DFT results

When CuInSe2 (I-42d) is measured, the highest zone-centre phonon is 212 cm⁻¹ (unpolarised far-infrared reflectivity). Calculations on CuInSe2 (space group P-4m2) with r²SCAN (remark: without LO-TO splitting) yield a highest phonon wavenumber at q = 0 (without LO–TO splitting) of 208 cm^-1.
Calculations on Al2Tl2SSe3 (space group P3m1) (-3% biaxial strain in the (0001) plane) with optPBE-vdW (remark: without LO-TO splitting) yield a highest phonon wavenumber at q = 0 (without LO–TO splitting) of 389 cm^-1.
Calculations on V3Mo5 (space group P4/mmm) (at 12 GPa) with r²SCAN (remark: without LO-TO splitting) yield a highest phonon wavenumber at q = 0 (without LO–TO splitting) of 330 cm^-1.
Calculations on Sr5CaAg4Li2 (space group C2/m) with PBEsol (remark: without LO-TO splitting) yield a highest phonon wavenumber at q = 0 (without LO–TO splitting) of 275 cm^-1.
Calculations on Cu2InAlSSe3 (space group P1) with HSE06 (remark: without LO-TO splitting) yield a highest phonon wavenumber at q = 0 (without LO–TO splitting) of 408 cm^-1.
With HSE06, we obtain for TaSnSe2 (space group P-6m2) (remark: without LO-TO splitting) a highest phonon wavenumber at q = 0 (without LO–TO splitting) of 290 cm^-1.
Calculations on CaYCuZn (space group F-43m) with WC (remark: without LO-TO splitting) yield a highest phonon wavenumber at q = 0 (without LO–TO splitting) of 215 cm^-1.
Calculations on Hf2ZrSeTe5 (space group P3m1) (at 2 GPa) with rVV10 (remark: without LO-TO splitting) yield a highest phonon wavenumber at q = 0 (without LO–TO splitting) of 221 cm^-1.
Calculations on Gd6TeO12 (space group R-3) with SevenNet-l3i5 (machine-learned potential) (remark: without LO-TO splitting) yield a highest phonon wavenumber at q = 0 (without LO–TO splitting) of 641 cm^-1.
With HSE06, we obtain for RbK2ReO4 (space group I-4) (remark: without LO-TO splitting) a highest phonon wavenumber at q = 0 (without LO–TO splitting) of 881 cm^-1.
With vdW-DF-cx, we obtain for Na4AuBr3 (space group Cmmm) (remark: without LO-TO splitting) a highest phonon wavenumber at q = 0 (without LO–TO splitting) of 205 cm^-1.
With LDA, we obtain for BiRhI6 (space group C2) (remark: without LO-TO splitting) a highest phonon wavenumber at q = 0 (without LO–TO splitting) of 222 cm^-1.
Calculations on Ga2Al2N3As (space group P3m1) (+3% biaxial strain in the (0001) plane, other dimensions held) with PET-MAD-S 1.6 (machine-learned potential) (remark: without LO-TO splitting) yield a highest phonon wavenumber at q = 0 (without LO–TO splitting) of 695 cm^-1.
With r²SCAN, we obtain for Al5P4Sb (space group R3m) (remark: without LO-TO splitting) a highest phonon wavenumber at q = 0 (without LO–TO splitting) of 468 cm^-1.
Calculations on RbAg3Te2 (space group P-3m1) with LDA (remark: doubtful: it relaxed to a cell whose proportions differ from the given one's by over 8%; without LO-TO splitting) yield a highest phonon wavenumber at q = 0 (without LO–TO splitting) of 249 cm^-1.
Calculations on ZnSiAs2 (space group R3m) (at 3 GPa) with HSE06 (remark: without LO-TO splitting) yield a highest phonon wavenumber at q = 0 (without LO–TO splitting) of 471 cm^-1.
With HSE06, we obtain for W2Ru3Al (space group P4/mmm) (remark: without LO-TO splitting) a highest phonon wavenumber at q = 0 (without LO–TO splitting) of 340 cm^-1.
With PBEsol, we obtain for Zn3GaAl (space group P63mc) (remark: without LO-TO splitting) a highest phonon wavenumber at q = 0 (without LO–TO splitting) of 259 cm^-1.
Calculations on CuInSn (space group Ima2) with HSE06 (remark: without LO-TO splitting) yield a highest phonon wavenumber at q = 0 (without LO–TO splitting) of 150 cm^-1.
With HSE06, we obtain for AlB2-type ZrB2 (space group P6/mmm) (+0.5% biaxial strain in the (10-10) plane) (remark: without LO-TO splitting) a highest phonon wavenumber at q = 0 (without LO–TO splitting) of 803 cm^-1.
Calculations on MoNi3 (space group P63/mmc) with HSEsol (remark: without LO-TO splitting) yield a highest phonon wavenumber at q = 0 (without LO–TO splitting) of 277 cm^-1.
With rVV10, we obtain for Pb2In2STe4 (space group R3m) (remark: without LO-TO splitting) a highest phonon wavenumber at q = 0 (without LO–TO splitting) of 193 cm^-1.
Experiment gives ZrGeO4 (I41/a) a highest zone-centre phonon of 802 cm⁻¹ (powder, Raman spectroscopy). Calculations on ZrGeO4 (space group I41/a) with r²SCAN (remark: without LO-TO splitting) yield a highest phonon wavenumber at q = 0 (without LO–TO splitting) of 794 cm^-1.
With r²SCAN, we obtain for MgCdO2 (space group R3m) (+3.6% biaxial strain in the (0001) plane) (remark: without LO-TO splitting) a highest phonon wavenumber at q = 0 (without LO–TO splitting) of 548 cm^-1.
With LDA, we obtain for CaTlSeCl (space group R3m) (on the lattice of CaTlSeBr) (remark: without LO-TO splitting) a highest phonon wavenumber at q = 0 (without LO–TO splitting) of 226 cm^-1.
Calculations on HfCr2SiC4 (space group P3m1) with r²SCAN (remark: doubtful; without LO-TO splitting) yield a highest phonon wavenumber at q = 0 (without LO–TO splitting) of 724 cm^-1.
Calculations on Mg2ScSn (space group P4/mmm) (+2.4% biaxial strain in the (001) plane, other dimensions held) with SG4 (remark: without LO-TO splitting) yield a highest phonon wavenumber at q = 0 (without LO–TO splitting) of 259 cm^-1.
With HSE06, we obtain for Ga4Al3PAs6 (space group R3m) (+3% uniaxial strain along [0001], other dimensions held) (remark: without LO-TO splitting) a highest phonon wavenumber at q = 0 (without LO–TO splitting) of 400 cm^-1.
With PBEsol, we obtain for chalcopyrite ZnSiN2 (+3% biaxial strain in the (110) plane) (remark: without LO-TO splitting) a highest phonon wavenumber at q = 0 (without LO–TO splitting) of 832 cm^-1.
Calculations on MoSnSSe3 (space group P3m1) with optB88-vdW (remark: without LO-TO splitting) yield a highest phonon wavenumber at q = 0 (without LO–TO splitting) of 369 cm^-1.
Calculations on LiYAuAl (space group F-43m) with MACE-MPA-0 (machine-learned potential) (remark: without LO-TO splitting) yield a highest phonon wavenumber at q = 0 (without LO–TO splitting) of 332 cm^-1.
Calculations on InGa3N2As2 (space group P3m1) with PBEsol (remark: without LO-TO splitting) yield a highest phonon wavenumber at q = 0 (without LO–TO splitting) of 580 cm^-1.